Calculated properties

MACE-MPA-0 (machine-learned potential) gives Ba2LaNbO6 (space group R-3) (+1.6% biaxial strain in the (0001) plane, other dimensions held) an energy relative to the unstrained cell of 7.252 meV/atom and a mean in-plane stress, positive in tension of 4.174 GPa.
GGA-PBEsol predicts that In2PSb (space group Pmn21, No. 31) has an elastic Debye temperature of 228.1 K.
optB88-vdW gives β-elemental tin (+1.5% uniaxial strain along [100], other dimensions held) (remark: without LO-TO splitting) a top optical phonon of 99 cm-1. Experimentally, unstrained Sn (beta-Sn, body-centred tetragonal, I41/amd) has a highest zone-centre phonon of 125.1 cm⁻¹ (300 K, Raman scattering).
PET-MAD-S 1.6 (machine-learned potential) predicts that Zr2AgAuZn2 (space group P-6m2, No. 187) (at 5 GPa) (remark: without LO-TO splitting) has a top optical phonon of 237 cm-1.
r²SCAN predicts that LaRh2B2O (space group I4/mmm, No. 139) (+3% shear strain between [110] and [001]) has a lowest optical phonon at the zone centre (negative if imaginary) of 112.8 cm⁻¹.
GGA-PBEsol predicts that K2SrI4 (space group C2/m, No. 12) (remark: doubtful) has a mean electron mass of 0.33 m_e.
WC predicts that LaMg2Si2 (space group I4/mmm) has a density of states within about 0.2 eV of the Fermi level of 0.460 states/eV per atom.
r²SCAN gives Mn4AlIn3 (space group I4/mmm) a density of states within about 0.4 eV of the Fermi level of 0.585 states/eV per atom, a spin polarisation near the Fermi level of -47.20 %, a highest zone-centre vibration of the computed cell of 253.3 cm⁻¹, a largest spin moment on one atom of 3.809 μB and an energy of mixing from MnAl and MnIn in the P4/mmm structure of 51.63 meV/atom.
PET-OMat-S (machine-learned potential) predicts that Ru6ZnSi (space group P4/mmm, No. 123) has a lowest optical phonon at the zone centre (negative if imaginary) of 91.44 cm⁻¹.
HSE12 predicts that In3Ga3Sb2As4 (space group Cm, No. 8) has a hole mass (harmonic mean over directions) of 0.112 m_e.
MS-B86bl predicts that IrCu (space group I41/amd, No. 141) has a density of states within about 0.2 eV of the Fermi level of 0.897 states/eV per atom and a mean Fermi velocity of 3.111 10⁵ m/s.
GW (G₀W₀@r²SCAN) gives ZrRu2Si (space group Fm-3m) (-2% uniaxial strain along [001]) a calculated band gap of 0.53 eV.
PET-OMat-S (machine-learned potential) gives Nb4Rh4Bi3Sb (space group P-43m, No. 215) a volume of 21.2 Å³/atom.
r²SCAN predicts that Sr3SnSe4 (space group Cmmm) (remark: without LO-TO splitting) has a top optical phonon of 165 cm-1.
rVV10 predicts that WOCl3 (tungsten(V) oxytrichloride) (space group Cmcm, No. 63) has a volume of 22.1 Å³/atom.
GGA-PBEsol predicts that Co4N (tetracobalt nitride) (space group Pm-3m, No. 221) (+3% biaxial strain in the (111) plane) has a lowest optical phonon at the zone centre (negative if imaginary) of 79.58 cm⁻¹.